Calculated properties

crystal  symmetry  system  method  result  lab value
YAu2Sn2  P4/nmm, No. 129  in the unit cell of YCu2Sn2  AM05  electronic density of states near the Fermi level (within about 0.2 eV) 0.337 states/eV per atom  -
TaTi4S6Se4  P3m1  on the lattice of TaSn4S6Se4  LAK  electronic density of states near the Fermi level (within about 0.4 eV) 0.504 states/eV per atom  -
YCoIr4  Cmmm, No. 65  pressure: 5 GPa  DFT (r2SCAN)  first-shell Co bond distance (max.) 2.533 Å; volumetric strain -2.022 %  -
ordered VSe1.5Te0.5  P-6m2, No. 187  -  r2SCAN+rVV10  E_f -0.7 eV atom⁻¹  -
InGa3AsSb3  Pmm2, No. 25  in the unit cell of InAl3AsSb3  hybrid DFT (HSE06)  computed Eg 0.4 eV  -
Ta7TiAu4  I4mm, No. 107  -  hybrid DFT (HSE06)  E_f -0.1 eV atom⁻¹  -
hexagonal Mn5Ge3  P63/mcm  +2.4% biaxial strain in the (0001) plane  TM  electronic density of states near the Fermi level (within about 0.4 eV) 0.574 states/eV per atom; spin polarization P close to the Fermi level -16.97 %; maximum atom-resolved spin moment 3.185 Bohr magnetons  unstrained Mn5Ge3 (hexagonal D8_8 Mn5Si3-type, P63/mcm): ordered moment 2.6 μB (for Mn, magnetometry)
Nb6CoRh  P-4m2, No. 115  -  MACE-MPA-0 (machine-learned potential)  wavenumber of the lowest-lying optical phonon at the Brillouin zone centre (negative if imaginary) 72.07 cm⁻¹  -
HfTiVS6  P3m1, No. 156  in the unit cell of HfTiVSe6  DFT (LDA)  total magnetic moment per atom 0.1 μB/atom  -
2H-niobium disulfide  -  initial structure trigonal prismatic 2H  optPBE-vdW  electronic density of states near the Fermi level (within about 0.2 eV) 0.952 states/eV per atom; ΔE (vs. P63/mmc phase) -4.23 meV atom⁻¹  -
C6H8N2  P21/c, No. 14  pressure: 6 GPa  HSE06+D3(BJ)  computed Eg 3.6 eV  -
TiAg2Al  P4/mmm  -  DFT-PBEsol  E_f -0.1 eV atom⁻¹  -
MgGeAs2  I-42d  +1.2% biaxial strain in the (100) plane  PBE0-1/3  computed minimum direct band gap 2.559 eV  -
NbSn2S6  C2/m, No. 12  [001] axis strained uniaxially by -3%  rev-vdW-DF2  cell volume per atom 22 Å³ per atom  -
CrCo2Ge Heusler alloy  -  -3% equibiaxial strain in (110)  MVS  total magnetic moment per atom 1.0 μB/atom  -
ordered Mg0.4Hg0.6Se  I-4m2, No. 119  -  DFT (r2SCAN)  crystal density 6.154 g/cm3; average nearest-neighbour interatomic distance 2.615 Å; a 4.329 Å; cell parameter along the c axis 30.09 Å; average distance from the Se site to its 4 nearest neighbors 2.637 Å  -